## monoclinic C2GeSi5 in Cm
DFT (PBE) results
lowest optical phonon at the zone centre (negative if imaginary): 106.3 cm⁻¹

## Cd2STe in P3m1
DFT-LDA results
remark: without LO-TO splitting
highest zone-center phonon frequency: 270 cm⁻¹

## orthorhombic hafnium zirconium oxide (HfZr3O8) in Immm
DFT (PBE) results
volume: 13 Å³ per atom

## rock-salt VN in Fm-3m
DFT (PBEsol) results
formation energy: -1.2 eV per atom
expt.: formation enthalpy -217.2 kJ/mol, or -1.126 eV/atom (298 K)

## cubic magnesium in Im-3m
DFT (PBEsol) results
volume: 22 Å³ per atom
expt.: Mg (P63/mmc): volume 23.24 Å³/atom (diffraction)

## Cs2CdSeSO6 in R3m, at 1.5 GPa
r2SCAN meta-GGA results
volume: 18 Å³ per atom

## FeCo2 in P-3m1
PW91 results
net magnetic moment: 1.8 μB per atom

## L12 Fe3Pt
DFT (PBEsol) results
density of states within about 0.2 eV of the Fermi level: 1.154 states/eV per atom
spin polarisation near the Fermi level: -35.65 %
shear modulus (Hill average): 62.14 GPa
Young's modulus (Hill average): 167.5 GPa
elastic constant C11: 220.8 GPa
elastic constant C12: 164.9 GPa

## ZnSn in I-4m2
optB88-vdW results
lowest optical phonon at the zone centre (negative if imaginary): -46.10 cm⁻¹

## tetragonal barium strontium ruthenium oxide (BaSr2Ru3O9) in P4/mmm
MACE-MPA-0 (machine-learned potential) results
volume: 13 Å³ per atom

## MnCoNi6 in P4/mmm
DFT (PBE) results
density: 8.660 g/cm³
mean distance to the nearest neighbour: 2.487 Å
lattice constant a: 3.545 Å
lattice constant c: 7.113 Å
mean distance from the Co site to its 12 nearest neighbours: 2.489 Å

## tetragonal lead titanium tin oxide (Pb2TiSnO6) in P4/mmm
PBEsol+U results
calculated smallest direct gap: 2.348 eV